C4H2N3S2 (P-1): theory against experiment

Volume
- experiment: 12.84 Å³/atom (293 K, diffraction)
- calculated, r2SCAN+rVV10: 11.98 Å³/atom